formula	space group	system	experimental value	method	theoretical smallest direct gap [eV]
In2GaAl2N5	Imm2	-	-	evGW@r2SCAN	2.349
Ca₄S₃Se	P4/mmm	at 1.5 GPa	-	HISS	3.646
MgZn₃S₄	P3m1	on the lattice of MgCd3S4	Zn0.75Mg0.25S (alloy, P63mc): band gap 3.95 eV (film, 300 K, optical transmission)	r2SCAN	2.071
ScInN₂	P4/nmm	-	-	HSE06	1.692
K₂SrSnTe₄	I4̄2m	+1.5% uniaxial strain along [100]	-	r2SCAN	1.320
SrZnNBr	R3̄m	-	-	PBEsol	1.454
Mo₃S₅Te	P31m	-	-	HSE06	1.345
CdZn₂STe₂	I4̄m2	+3% uniaxial strain along [001]	-	optB88-vdW	0.550
NaMgAsO₄	I4̄	at 20 GPa	-	PBEsol	4.060
CsTlIn₂I₄	P2/m	-	-	LAK	2.437
zinc-blende CdSe	F-43m	+2.4% biaxial strain in the (110) plane, other dimensions held	unstrained CdSe (sphalerite, F-43m): band gap 1.7 eV (300 K, direct)	PBEsol+D3(BJ)	0.382
NaScPb₂O₆	R3	+1% biaxial strain in the (10-10) plane	-	r2SCAN	1.319